Calculated properties

[PBEsol] MgSiN2 in P3m1, (11-20) surface, 9.3 Å film: calculated minimum direct band gap = 1.734 eV; vs measured: MgSiN2 (Pna21): smallest direct gap = 6.35 eV (film, optical transmittance)
[HSE03] rhombohedral ordered Al₀.₂Sc₀.₈N in R3̄m, rhombohedral: calculated maximum bandgap in the neighbourhood of the Fermi energy = 0.969 eV, calculated energy gap between occupied and unoccupied states = 0.969 eV
[LDA] ZrSnS4 in Imma, (110) surface, 5.1 Å film: ionization potential (IP) = 6.16 eV
[PBE] orthorhombic titanium niobium vanadium oxide (Ti₂NbVO₈) in C222, orthorhombic (remark: doubtful: it includes the strain energy of another functional's geometry): ΔHf = -2.76 eV atom⁻¹
[PBE] trigonal Ga₃PAsSb(112̄0) in P3m1, trigonal, d_slab = 8.0 Å: ionization potential (IP) = 4.76 eV
[PBE] In2GaAlN4 in I-4, neutral O interstitial, 32-atom cell: largest displacement of a host atom = 0.635 Å
[HSE06@PBE] trigonal ordered GaSe₀.₅S₀.₅ in P3m1, trigonal, two-dimensional crystal, 1-layer-thick film: calculated energy band gap = 3.09 eV
[SevenNet-0 (machine-learned potential)] tetragonal TiTaPN in I4̄m2, tetragonal (remark: doubtful: the cell and its end members may not have kept one structure): mixing energy relative to TaTiN₂ and TaTiP₂ in the P4/mmm structure = 215.7 meV/atom
[PBE+D3(BJ)] orthorhombic magnesium tin oxide (MgSn₂O₃) in Cmme, orthorhombic, two-dimensional crystal, 1-layer-thick film: mean distance to the closest neighbouring atom = 2.117 Å, thickness excluding van der Waals radii = 2.279 Å, cell length a = 5.483 Å, lattice parameter b = 16.45 Å
[LDA] Sc4InN5 in C2/m: effective mass of electrons = 0.40 mₑ
[PBE+D3(BJ)] monoclinic molybdenum rhenium selenide (MoReSe₄) in Cm, monoclinic: atomic volume = 19.6 Å^3/atom
[PBE] tetragonal AgO₄I(110) in I4̄2m, tetragonal, d_slab = 11.1 Å: ionization potential (IP) = 6.86 eV
[r2SCAN] tetragonal tungstia(100) in P4/ncc, tetragonal, d_slab = 10.5 Å: mean distance to the closest neighbouring atom = 1.776 Å, film thickness measured between the outermost atomic centers = 10.46 Å, shortest nearest-neighbor distance = 1.696 Å
[PW91] monoclinic TaTiW₂ intermetallic in P2/m, monoclinic, Bi_W center, with 25% bismuth: average DOS within approximately ±0.4 eV of the Fermi level = 0.792 states/eV per atom
[PET-MAD-S 1.6 (machine-learned potential)] orthorhombic tungsten molybdenum silicide (WMo₂Si₆) in C222, orthorhombic, (001) facet, d_slab = 13.2 Å: surface formation energy = 1.76 J m⁻²
[PBE] monoclinic cadmium zinc telluride (CdZn₂Te₃) in Cm, monoclinic, neutral V_Cd center (site 2 of 2), supercell size: 36 atoms, reference: pure elements: E_f = 2.20 eV